Simulation summary

tetragonal Pd<sub>3</sub>Rh(100) slab [I4/mmm, tetragonal], 3.9 Å slab
functional: LDA
calculated band gap: 0.0 eV

monoclinic Zr<sub>8</sub>C<sub>4</sub>O<sub>3</sub> [C2/m, monoclinic], N on the C site (site 3 of 3), substituted fraction x = 1/8
functional: SG4
density of states within about 0.4 eV of the Fermi level: 0.367 states/eV per atom

rhombohedral AlCo<sub>3</sub>Sc<sub>2</sub> [R-3m, rhombohedral], neutral missing Al atom, 24-site supercell
functional: r²SCAN
spin polarisation near the Fermi level: -31.14 %
net spin moment of the cell: 11.64 μB
largest spin moment on one atom: 1.533 μB

TaNb3Ni4Pt4 [Pmm2]
functional: SevenNet-l3i5 (machine-learned potential)
bulk modulus: 171 GPa

ThPdPb [F-43m], Pt substituting for Pd, 1 in 8
functional: HSE06
remark: doubtful: it includes the strain energy of another functional's geometry
substitution energy: -0.6 eV

hexagonal InTi<sub>4</sub>N<sub>2</sub>S [P-6m2, hexagonal]
functional: r²SCAN+D3(BJ)-ATM
density of states within about 0.4 eV of the Fermi level: 0.479 states/eV per atom

rock-salt VN [Fm-3m, cubic]
functional: r²SCAN
volume: 9 Å³ per atom
experiment: volume 8.77 Å³/atom (diffraction)

AgCuHgGeSe4 [I-4], neutral Ag-on-Ge antisite, 32-atom cell, from the pure elements
functional: LDA
remark: doubtful: it includes the strain energy of another functional's geometry
defect formation energy: 1.8 eV

orthorhombic Sc<sub>3</sub>As<sub>2</sub> [Pnma, orthorhombic]
functional: HSE06
calculated band gap: 0.0 eV

rhombohedral Mo<sub>5</sub>Ta<sub>2</sub> [R-3m, rhombohedral], neutral missing Mo atom (next to 2 Mo and 6 Ta), supercell of 28 atoms, under tantalum-rich conditions
functional: LDA
remark: doubtful: it includes the strain energy of another functional's geometry
defect formation energy: 3.8 eV

orthorhombic Mg<sub>2</sub>C<sub>3</sub>(100) slab [Pnnm, orthorhombic], 7.9 Å slab
functional: LDA
electron affinity: 4.0 eV

trigonal In<sub>4</sub>P<sub>3</sub>As(11-20) slab [P3m1, trigonal], 10.5 Å slab
functional: r²SCAN
surface energy: 0.6 J/m²